Simulation summary

Within revPBE, AlNbO4 (space group I41/a) is found to have a hole mass (harmonic mean over directions) of 1.069 m_e. Within MACE-MPA-0 (machine-learned potential), hafnium zirconium tin selenide (HfZr2SnSe8) (space group I-4, #82) is found to have an elastic constant C11 of 117.6 GPa, an elastic constant C12 of 51.00 GPa, an elastic constant C13 of 43.34 GPa, an elastic constant C33 of 90.63 GPa and an elastic constant C44 of -1.80 GPa. In4P2NSb (space group R3m) (+1% biaxial strain in the (0001) plane, other dimensions held) was studied in DFT (r2SCAN), where its density of states within about 0.2 eV of the Fermi level equals 0.105 states/eV per atom, its energy relative to the unstrained cell equals 1.974 meV/atom and its mean in-plane stress, positive in tension equals 1.393 GPa. cesium gold selenide (CsAu3Se2) (space group P-3m1, #164) (-2.25% (10-10) biaxial strain) was studied in DFT (PBEsol), where its lowest optical phonon at the zone centre (negative if imaginary) equals 37.27 cm⁻¹, its mean electronic relative permittivity equals 7.025 and its long-wavelength refractive index (mean over directions) equals 2.651. Cr2Br5 (space group C2/c) was studied in HSE03, where its largest spin moment on one atom equals 3.794 μB. Within GLLB-SC, ordered Sn0.75Si0.25O2 (space group P2/m, #10) (10 GPa) is found to have a mean electron mass of 0.31 electron masses. Within DFT-LDA, ordered Mg0.5Zn0.5O (space group R3m, #160) (-1.2% (0001) biaxial strain) is found to have an energy relative to the unstrained cell of 2.762 meV/atom and a mean in-plane stress, positive in tension of -3.243 GPa. Within DFT (PBE), berlinite aluminum phosphate (-1% (0001) biaxial strain) is found to have a strain normal to the (0001) plane of 0.304 %. Within LAK, lithium tin tungsten oxide (Li2SnWO6) (space group P4/m, #83) (5 GPa) (remark: doubtful) is found to have a mean electron mass of 1.72 electron masses. Within DFT (PBE), Li3 P1 S2 Se2 (space group P-42_1m, #113) (29% unlike-species pairs, Cmm2 ordering) (remark: doubtful) is found to have a hole mass (harmonic mean over directions) of 1.578 m_e. CdSnO3 (cadmium metastannate) (space group R32, #155) was studied in MS2, where its calculated smallest direct gap equals 0.826 eV. In the lab, CdSnO3 (Pnma) shows a band gap of 3.0 eV (powder). Ruddlesden–Popper bilayer strontium ruthenate (space group I4/mmm, #139) (ε_[100] = -1%, uniaxial) was studied in MACE-MPA-0 (machine-learned potential), where its energy relative to the unstrained cell equals 0.478 meV/atom and its uniaxial stress, positive in tension equals -1.143 GPa.